{"compound": "Mg4Mo2O9", "space_group": "P-3c1", "method": "hybrid DFT (HSE06)", "calculated bandgap [eV]": 1.46}
{"compound": "Ag2HgGeS4", "space_group": "Pc", "system": "(010) surface", "method": "DFT (r2SCAN)", "E_surf [J m⁻²]": 0.19}
{"compound": "LiHgAsO4", "space_group": "Cmcm", "method": "hybrid DFT (HSE06)", "calculated minimum direct energy gap [eV]": 2.75}
{"compound": "Ti2SnO6", "space_group": "P-31m", "method": "DFT (r2SCAN)", "average volume per atom [Å³ per atom]": 10.8}
{"compound": "W7Mo", "space_group": "Im-3m", "system": "(110) surface", "method": "the study of adsorption in HSE06 (starting from r2SCAN's structures)", "CO adsorption energy (HSE06) [eV]": -2.088}
{"compound": "olivine-type CaYGaO4", "method": "hybrid DFT (HSE06)", "calculated minimum direct energy gap [eV]": 5.38}
{"compound": "Pd3Au13", "space_group": "Amm2", "method": "DFT (r2SCAN)", "theoretical density [g/cm3]": 17.58, "signed distance to the hull of all other phases (positive above) [meV/atom]": 7, "E_coh per atom [eV atom⁻¹]": 3.58, "DOS at the Fermi level [per eV per atom]": 0.31}
{"compound": "antiperovskite La3InC", "system": "compare: mixture", "method": "BEEF-vdW", "DFT formation energy E_form (BEEF-vdW) [eV atom⁻¹]": -0.328, "σ(ΔE_f) over the BEEF-vdW ensemble [eV atom⁻¹]": 0.114, "spread of ΔE = E − E(competing-phase mixture) [meV/atom]": 26, "fraction of the ensemble in which it is lower in energy than the mixture of competing phases [%]": 32}
{"compound": "BaCu2V2O8", "space_group": "I-42d", "method": "r2SCAN+U", "magnetization M [Bohr magnetons per atom]": 0.00}
{"compound": "Ni5RhIn3Ge3", "space_group": "Pmm2", "method": "DFT (r2SCAN)", "theoretical density [g/cm3]": 8.27, "signed distance to the hull of all other phases (positive above) [meV/atom]": 119, "E_coh per atom [eV atom⁻¹]": 4.14, "DOS at the Fermi level [per eV per atom]": 0.45}
{"compound": "CaBN", "space_group": "Cmcm", "system": "neutral vacancy on the nitrogen sublattice, N-rich", "method": "DFT (r2SCAN)", "ΔE_f [eV]": 2.82}
{"compound": "MgPdZn", "space_group": "Cmcm", "method": "DFT (r2SCAN)", "modulus of rigidity [GPa]": 31, "elastic modulus [GPa]": 84}
{"compound": "Ba2Si", "space_group": "Pnma", "method": "DFT (r2SCAN)", "E_f [eV atom⁻¹]": -0.45, "expt.": "formation enthalpy = -107 kJ/mol, or -0.371 eV/atom (powder, Knudsen effusion vapour pressures)"}
{"compound": "Tl24CaHg7Br40", "space_group": "I-4m2", "method": "HSEsol", "average volume per atom [Å³ per atom]": 31.8}
{"compound": "HfAs2", "space_group": "Pnma", "method": "DFT (r2SCAN)", "bulk modulus [GPa]": 122}
{"compound": "NaScGe2O6", "space_group": "C2/c", "system": "(110)-oriented surface", "method": "DFT (r2SCAN)", "ionization energy [eV]": 7.42}
{"compound": "orthorhombic YMnO3", "space_group": "Pnma", "method": "DFT (r2SCAN)", "elongation of the Wulff polyhedron": 1.1, "flatness of the Wulff polyhedron": 1.13, "mean surface energy of the equilibrium morphology [J m⁻²]": 1.32, "formation energy E_f of 5 nm NPs [eV atom⁻¹]": -2.909}
{"compound": "Na3GdI6", "space_group": "C2", "method": "an estimate of Ce³⁺'s light (r2SCAN+U ΔSCF and a learned potential's force constants, scaled to measurement)", "estimated Ce³⁺ 5d→4f emission energy [eV]": 3.07}
{"compound": "calcite-type AlBO3", "space_group": "R-3c", "system": "(10-14) surface", "method": "r2SCAN+rVV10", "E_surf [J m⁻²]": 1.29}
{"compound": "Cu2MgSnS4", "space_group": "I-4", "method": "an optimally tuned hybrid (PBE-based, with a spin-orbit correction)", "min. direct gap minus E_g (optimally tuned hybrid DFT) [eV]": 0.00}
{"compound": "YB2C2", "space_group": "P4/mbm", "system": "(112)-oriented surface", "method": "r2SCAN+rVV10", "E_surf [J m⁻²]": 2.12}
{"compound": "Dy3In5O12", "space_group": "Ia-3d", "method": "HSE06+D3", "remark": "4f levels left out", "calculated minimum direct energy gap [eV]": 3.54, "calculated E_g^SOC [eV]": 3.53}
{"compound": "LiNbO3-type LiTaO3", "method": "DFT (r2SCAN)", "average volume per atom [Å³ per atom]": 10.5, "expt.": "volume = 10.57 Å³/atom (293 K, diffraction)"}
{"compound": "ThCr2Si2-type NdCo2P2", "system": "(103)-oriented surface", "method": "RPBE", "RPBE-calculated oxygen adsorption energy ΔE_O* [eV]": -0.84, "RPBE-calculated nitrogen adsorption energy ΔE_N* [eV]": -0.10, "ΔE_N* − ΔE_O* (RPBE) [eV]": 0.734}